Ca2GeO4 (space group Fd-3m); r2SCAN+rVV10; vertical energy gap from the conduction band edge to the next band up 2.98 eV; minimum splitting between the top two valence bands near the VBM 0.00 eV; lowest hole effective mass in any crystal direction 3.57 mₑ; largest principal effective mass of holes 3.57 mₑ; splitting between the spin-up and spin-down valence band maxima 0.00 eV; vertical energy spacing from the valence band edge to the next band below 0.03 eV
GaTi8N4 (210) (space group I4/m); r2SCAN; surface energy σ 2.23 J/m^2
Rb2MoS4 (space group Pnma); r2SCAN; D_calc 3.04 g/cm3; E_hull (compound itself excluded from the hull) -73 meV atom⁻¹; crystal binding energy relative to isolated atoms 3.85 eV/atom
wurtzite ZnS (space group P63mc), (10-10) surface; r2SCAN (remark: on (10−10), next to S and Zn); energy barrier for dissociating gaseous H2 on the surface (r²SCAN) 1.275 eV; energy barrier for H2 dissociation from the molecularly adsorbed state (r²SCAN) 1.34 eV; r2SCAN TS energy for H2 dissociation relative to the gas-phase molecule and clean surface 1.28 eV; r2SCAN dissociative adsorption energy of H2 (adjacent fragments) 0.98 eV
La3Ni4Ga2 (space group C2/m); r2SCAN+rVV10; magnetic moment 0.00 μB/atom
MgNi3Si2 (space group C2/m); r2SCAN; ΔH_f -0.44 eV/atom
HgIBr (113) (space group Cmc21); r2SCAN+rVV10; surface energy σ 0.16 J/m^2
InB3O6 (space group P63mc); r2SCAN; D_calc 3.28 g/cm3; E_hull (compound itself excluded from the hull) 163 meV atom⁻¹; crystal binding energy relative to isolated atoms 6.05 eV/atom
Sr7Ag8Be(AsO4)8 (space group P1); HSE06; calculated E_g (direct) 3.24 eV; D_calc 5.09 g/cm3; E_hull (compound itself excluded from the hull) 26 meV atom⁻¹
HgTl2Sb (space group P4/mmm); r2SCAN+rVV10; magnetic moment 0.00 μB/atom
BiGa7Se20 (space group Cm); rev-vdW-DF2; D_calc 5.22 g/cm3; E_hull (compound itself excluded from the hull) 49 meV atom⁻¹
Mg15NiS16 (space group Im-3m); r2SCANh; D_calc 2.80 g/cm3
β-V2O5 (space group P21/m); HSE06; calculated E_g (direct) 3.21 eV [experiment: V2O5 (Pmmn): smallest direct gap = 2.3 eV (powder, diffuse reflectance)]
quadruple perovskite YCu3Cr4O12; HSE06; calculated E_g (direct) 1.58 eV
Zn3Bi4Sb2 (space group P-1); r2SCAN+rVV10; magnetic moment 0.00 μB/atom
Sr2CdO3 (space group C2/c); the study of doping limits (r2SCAN, against HSE06's band edges); n-type doping limit below the conduction band minimum 0.43 eV